Computed values

formula & theory & cell volume per atom [Å³/atom] & lab value \\
\hline
calcite-type FeBO3 & r2SCANh & 8.9 & volume 8.95 Å³/atom (diffraction) \\